Computed values

When GaInO$_3$ (space group R3c, No. 161) ((11-20)-plane biaxial strain: -1.6%) is calculated with r²SCAN, the volume is 10.8 Å³ per atom. In the lab, unstrained GaInO3 (P63/mmc) shows a volume of 11.42 Å³/atom (diffraction).
When PdSSe (space group P2$_1$/c, No. 14) ((001)-plane biaxial strain: +0.5%) is calculated with rev-vdW-DF2, the volume is 20.3 Å³ per atom.
When Fe$_2$Mn (space group Fmmm, No. 69) ((001)-plane biaxial strain: -3%) is calculated with PET-OMat-S (machine-learned potential), the volume is 10.8 Å³ per atom.
When AlCu$_2$InO$_5$ (space group P6$_3$/mmc, No. 194) is calculated with r2SCAN+D4, the volume is 11.1 Å³ per atom.
We ran PBE+D2 on wurtzite AlAs (space group P63mc) (-1.5% biaxial strain in the (0001) plane) and found that its volume is 22.0 Å³ per atom. Measurements on unstrained AlAs (F-43m) find a volume of 22.67 Å³/atom (diffraction).
We ran PET-OMAD-S (machine-learned potential) on Sc4InN5 (space group R-3m) (-0.75% biaxial strain in the (0001) plane) and found that its volume is 11.3 Å³ per atom.
We ran r²SCAN on N$_4$Sn$_3$ (space group I-43d, No. 220) (P = 15 GPa) and found that its volume is 12.4 Å³ per atom.
When AgCr$_2$CuSe$_4$ (space group Cm, No. 8) is calculated with MACE-MPA-0 (machine-learned potential), the volume is 20.8 Å³ per atom.
When BaCrSb$_2$ (space group I4/mmm, No. 139) (-1.6% [001] uniaxial strain) is calculated with PET-OMat-S (machine-learned potential), the volume is 31.0 Å³ per atom.
We ran r²SCAN on BiNi$_2$Sn (space group P-6m2, No. 187) and found that its volume is 18.0 Å³ per atom.
We ran PBE+D3 on trigonal Te (space group P3$_1$21, No. 152) (+3% [1-100] uniaxial strain) and found that its volume is 33.5 Å³ per atom. When unstrained Te (P3121) is measured, the volume is 33.94 Å³/atom (diffraction).
When ordered HgS$_{0.5}$Se$_{0.5}$ (space group P3m1, No. 156) ((0001)-plane biaxial strain: -2%) is calculated with PBE, the volume is 28.2 Å³ per atom.
When As$_2$B$_5$GaN$_4$ (space group Amm2, No. 38) is calculated with PBE+D3(BJ), the volume is 12.5 Å³ per atom.
We ran MACE-MPA-0 (machine-learned potential) on GaNPSb (space group Pm, No. 6) (+1.5% [001] uniaxial strain) and found that its volume is 19.0 Å³ per atom.
We ran PET-OMat-S (machine-learned potential) on Zr4CN3 (space group R-3m) (-1.2% biaxial strain in the (0001) plane) and found that its volume is 12.2 Å³ per atom.
When TlInN2 (space group P3m1) (-1% biaxial strain in the (10-10) plane) is calculated with PBEsol, the volume is 16.1 Å³ per atom.
We ran PBEsol on Gd2SeP (space group R-3m) (+1% biaxial strain in the (0001) plane) and found that its volume is 23.5 Å³ per atom.
We ran LDA on β-CdH$_2$O$_2$ and found that its volume is 9.0 Å³ per atom. Measurements on CdH2O2 (Cm) find a volume of 9.85 Å³/atom (diffraction).
When NbO$_9$Sr$_3$Ti$_2$ (space group P4/mmm, No. 123) ((001)-plane biaxial strain: -1.5%) is calculated with PBE, the volume is 12.4 Å³ per atom.
When IrO$_4$Pt (space group P-3m1, No. 164) is calculated with r2SCAN+rVV10, the volume is 11.5 Å³ per atom.
We ran PET-OMat-S (machine-learned potential) on Fe$_2$InRh$_3$ (space group P-3m1, No. 164) ((11-20)-plane biaxial strain: +0.5%) and found that its volume is 14.8 Å³ per atom.
When AlInO$_6$Zn$_3$ (space group R3m, No. 160) is calculated with PET-OMat-S (machine-learned potential), the volume is 12.4 Å³ per atom.
We ran PBEsol on Ta6SnGe (space group Pm-3) (+1.5% biaxial strain in the (001) plane) and found that its volume is 17.8 Å³ per atom.
We ran PBEsol on ordered CdGe$_{0.5}$Si$_{0.5}$O$_3$ (space group R3, No. 146) and found that its volume is 10.8 Å³ per atom.